DFT results

Calculations on rocksalt tantalum(IV) carbide with r2SCAN+rVV10 yield a density of states within about 0.2 eV of the Fermi level of 0.303 states/eV per atom and a mean Fermi velocity of 10.02 10⁵ m/s.

Calculations on Ba2SrTi3O9 (space group Cmmm) (+2.4% uniaxial strain along [100]) with rigid-ion Morse (force field) yield an energy relative to the unstrained cell of 5.074 meV/atom and a uniaxial stress, positive in tension of 5.313 GPa.

Calculations on Ca2BiTaO6 (space group P21/c) (at 16 GPa) with SevenNet-l3i5 (machine-learned potential) yield a volume of 12.6 Å³/atom.

With AM05, we obtain for rhombohedral KNaO6Ta2 (space group R3) (at 2 GPa) a calculated band gap of 2.18 eV.

Calculations on cubic GaNi3 (space group Pm-3m) with PBE yield a volume of 11.5 Å³/atom.

With PBEsol, we obtain for Ti2SiGe3 (space group C222) (+2% biaxial strain in the (001) plane, other dimensions held) an energy relative to the unstrained cell of 10.28 meV/atom and a mean in-plane stress, positive in tension of 5.248 GPa.

With LAK, we obtain for cubic ordered Sn0.375Si0.625 (space group P-43m) (at 2 GPa) a hole mass (harmonic mean over directions) of 0.179 m_e.

With PBE0@PBE, we obtain for monoclinic O2SnZn (space group P2_1/m) a calculated smallest direct gap of 2.804 eV.

Calculations on monoclinic CCrNTi (space group Cm) (+3.6% uniaxial strain along [010], other dimensions held) with revPBE yield a magnetic moment of 0.00 μB/atom.

With PBE, we obtain for monoclinic Ge2HfSi2W (space group C2) a formation energy of -0.20 eV/atom.

Calculations on tetragonal Al2CaO6Zr (space group P4/mmm) with PBE yield an electron effective mass of 0.61 m_e.

Calculations on tetragonal LaMnZn2 (space group P4/mmm) (-3% uniaxial strain along [100], other dimensions held) with CHGNet 0.3.0 (machine-learned potential) yield an energy relative to the unstrained cell of 3.882 meV/atom and a uniaxial stress, positive in tension of -2.067 GPa.

Calculations on cubic AgLi3 (space group Fm-3m) with PW91 (remark: without LO-TO splitting) yield a highest zone-center phonon of 349 cm-1.

Calculations on HgSO4 (space group F-43m) with SevenNet-l3i5 (machine-learned potential) yield a volume of 26.3 Å³/atom. As measured, HgSO4 (Pmn21) has a volume of 12.65 Å³/atom (diffraction).

Calculations on Sc2Ni2N3Cl3 (space group P-6m2) with r2SCAN yield a magnetic moment of 0.32 μB/atom.

With PBEsol, we obtain for orthorhombic NbO4V (space group Cmmm) (spins alternating (001) planes) a volume of 10.7 Å³/atom.

With HSE06, we obtain for a freestanding sheet of SSeTi (on the lattice of MoSSe) a calculated band gap of 0.00 eV.

Calculations on rhombohedral Cd2Se3Te2Zn3 (space group R3m) with MACE-MPA-0 (machine-learned potential) yield a bulk modulus of 43 GPa.

Calculations on Cs2PdF6 (space group Fm-3m) with WC yield a hole mass (harmonic mean over directions) of 4.159 m_e.

With GFN1-xTB (tight binding), we obtain for fluorite-type cobalt disilicide (-1% biaxial strain in the (111) plane) a lowest optical phonon at the zone centre (negative if imaginary) of 312.7 cm⁻¹.

Calculations on alpha-Bi2O5Se (+1.5% uniaxial strain along [001]) with PBE+D3(BJ) yield a lattice constant a of 11.31 Å, a lattice constant b of 16.34 Å, a lattice constant c of 5.606 Å, a density of 7.395 g/cm³, a mean distance to the nearest neighbour of 1.959 Å and a shortest distance from Se to its first shell of neighbours of 1.717 Å. When Bi2O5Se (Aem2) is measured, a = 11.425, b = 16.244, c = 5.487 Å (293 K, diffraction, on the paper's own axes).

Calculations on trigonal Pt3Se4Te2 (space group P-3m1) (+0.75% biaxial strain in the (0001) plane) with PBE+D3(BJ) yield an energy relative to the unstrained cell of 1.295 meV/atom and a mean in-plane stress, positive in tension of 1.300 GPa.

Calculations on tetragonal Cu4K3Mo4N8Na (space group I-4m2) with r2SCAN yield a density of states within about 0.4 eV of the Fermi level of 0.515 states/eV per atom.

Calculations on rhombohedral AlRh4SbZr2 (space group R-3m) with r2SCAN yield a lattice constant a of 4.485 Å, a lattice constant c of 22.76 Å, a density of 9.331 g/cm³ and a mean distance to the nearest neighbour of 2.648 Å.

Calculations on monoclinic ordered Mg0.5Zn0.5O (space group Cm) (Cm order with 44% unlike pairs) with PBE0@PBE yield a calculated band gap of 4.25 eV. As measured, Mg0.5Zn0.5O (alloy, P63mc) has a band gap of 4.5 eV (film).

With LDA, we obtain for trigonal titanium disulphide (space group P-3m1) (+1% biaxial strain in the (0001) plane) (remark: without LO-TO splitting) a highest zone-center phonon of 377 cm-1.

Calculations on monoclinic BiSbSeTe2 (space group C2/m) (+3% biaxial strain in the (100) plane, other dimensions held) with PBE+D3(BJ) yield a mean distance to the nearest neighbour of 3.013 Å, a shortest distance from Te to its first shell of neighbours of 2.978 Å and a longest distance from Te to its first shell of neighbours of 3.119 Å.

Calculations on tetragonal CoFe7Ni5Pd (space group P4mm) (-1.5% biaxial strain in the (001) plane) with MACE-MPA-0 (machine-learned potential) yield a volume of 11.7 Å³/atom.

Calculations on L12 TiZn3 (space group Pm-3m) with PBEsol yield an elastic constant C44 of 85.50 GPa, a Poisson's ratio (Hill average) of 0.315, a longitudinal speed of sound in a polycrystal of 5.044 km/s, a transverse speed of sound in a polycrystal of 2.622 km/s and an elastic Debye temperature of 359.6 K.

With PBE, we obtain for rhombohedral CNb2O (space group R-3m) a lattice constant a of 3.182 Å, a lattice constant c of 15.83 Å, a density of 7.672 g/cm³ and a mean distance to the nearest neighbour of 2.209 Å.

With rigid-ion Morse (force field), we obtain for ZnSc2O4 (space group Fd-3m) a longitudinal speed of sound in a polycrystal of 7.821 km/s, a transverse speed of sound in a polycrystal of 4.154 km/s and an elastic Debye temperature of 606.3 K.

Calculations on tetragonal HfO8Si2Zr (space group I-4) (-1% uniaxial strain along [001]) with PET-MAD-S 1.6 (machine-learned potential) yield an energy relative to the unstrained cell of 0.836 meV/atom and a uniaxial stress, positive in tension of -2.808 GPa.